DFT results

Compound, Space group, System, Theory, Remark, Result, measured
Ag8 Au2 In1 Sb1, #12, at a pressure of 10 GPa, r²SCAN+D3(BJ), doubtful, density of states within about 0.4 eV of the Fermi level 0.218 states/eV per atom, -
γ-TiCu, #129, +3% (110) biaxial strain, DFT (LDA), -, volume 13.8 Å³ per atom, unstrained TiCu (P4/nmm): volume = 14.22 Å³/atom (diffraction)